Calculated properties

Within DFT-PBE, hexagonal dicobalt germanide is found to have a density of states within about 0.2 eV of the Fermi level of 1.110 states/eV per atom.
PtNiAgCu5 (Pmm2) (uniaxial strain ∥ [001]: +0.75%) was studied in DFT-PBEsol, where its volume equals 12 Å³ per atom.
LiCr3O8 (Pnnm) (spins ferromagnetic) was studied in DFT-PBEsol, where its net moment equals 0.2 μB per atom.
4H-SnSe2 (P63mc) was studied in DFT (LDA), where its bulk modulus equals 38 GPa.
Experimentally, unstrained AlSb (zincblende, F-43m) has a bulk modulus of 58 GPa. aluminum antimonide (AlSb) (F-43m) (at the lattice parameters of GaSb) was studied in DFT-PBEsol, where its bulk modulus equals 61 GPa.
Within DFT-PBE, CsRbPb2Br6 (P4/mmm) is found to have a hole mass (harmonic mean over directions) of 0.174 m_e.
Al3Nb3N8 (Pm) was studied in PET-OMat-S+D3(BJ) (machine-learned potential), where its energy of formation equals -0.9 eV per atom.
CuBeCl4 (P-4m2) was studied in PBE+D3, where its calculated band gap equals 0.0 eV.
hafnium titanate (HfTiO4) (C2/m) (biaxial ε∥ = +2%, (010) plane) was studied in r2SCAN+D3(BJ)-ATM, where its volume equals 13 Å³ per atom.
Within DFT-PBEsol, TiNbN2 (P2/m) (biaxial ε∥ = +1.6%, (001) plane) is found to have a density of states within about 0.4 eV of the Fermi level of 0.430 states/eV per atom.
Within DFT-PBE, ZrRuNiSi2 (I-4m2) is found to have a density of states within about 0.2 eV of the Fermi level of 0.493 states/eV per atom, a Drude plasma energy (mean over directions) of 4.454 eV, a Drude plasma energy (in the basal plane) of 3.838 eV, a Drude plasma energy (along c) of 5.481 eV, a resistivity times mean free path, ρλ (mean over directions) of 12.60 10⁻¹⁶ Ω m² and a resistivity times mean free path, ρλ (in the basal plane) of 15.85 10⁻¹⁶ Ω m².
A freestanding sheet of TiSn3S8 was studied in WC, where its mean electron mass equals 0.39 electron masses.
Within optB88-vdW, ZrMoP (P-62m) (biaxial ε∥ = -0.8%, (0001) plane) is found to have a density of states at the Fermi level of 0.460 states/eV per atom.
Within r2SCAN+rVV10+SOC, TaNbP2 (P-6) is found to have an energy of formation of -0.5 eV per atom.
Within DFT (LDA), Co3Pt2Ni3 (P4mm) is found to have a lattice constant a of 3.563 Å, a lattice constant c of 7.141 Å, a density of 13.61 g/cm³ and a mean distance to the nearest neighbour of 2.508 Å.
Si3Ge3N8 (Pm) (biaxial ε∥ = +2.4%, (001) plane) was studied in DFT-PBE, where its lattice constant a equals 8.057 Å, its lattice constant b equals 3.086 Å, its lattice constant c equals 7.841 Å, its density equals 4.106 g/cm³, its mean distance to the nearest neighbour equals 1.784 Å and its shortest distance from Si to its first shell of neighbours equals 1.739 Å.
Ni2GeSi (Pmc2_1) was studied in DFT-PBEsol, where its volume equals 12 Å³ per atom.
Mg2Al5 (C2/m) was studied in PET-OMAD-S (machine-learned potential), where its bulk modulus equals 61 GPa.
hafnium germanate (HfGeO4) (Cmmm) ((010) plane strained biaxially by -2.4%, remaining dimensions unchanged) was studied in PW91, where its calculated smallest direct gap equals 1.935 eV.
When BaSrTi2O6 (alloy, Pm-3m) is measured, the smallest direct gap is 3.96 eV (film, optical transmittance). Within DFT-r2SCAN, BaSrTi2O6 (Amm2) is found to have a calculated smallest direct gap of 2.459 eV.
In the lab, SiO2 (α-quartz, P3121) shows a band gap of 8.9 eV. Within DFT-HSE06, SiO2 (I41/amd) is found to have a calculated band gap of 8.2 eV.
TiSe (Pnma) (+0.8% uniaxial strain along [100]) was studied in SevenNet-0 (machine-learned potential), where its energy relative to the unstrained cell equals 0.211 meV/atom and its uniaxial stress, positive in tension equals 0.459 GPa.
TaRuO4 (Cmmm) was studied in DFT-PBEsol, where its volume equals 11 Å³ per atom.
Within DFT-PBE, Ba2BiTaO6 (Pmm2) (biaxial ε∥ = +1.5%, (100) plane) is found to have a longest distance from Bi to its first shell of neighbours of 2.492 Å and a strain normal to the (100) plane of -0.624 %.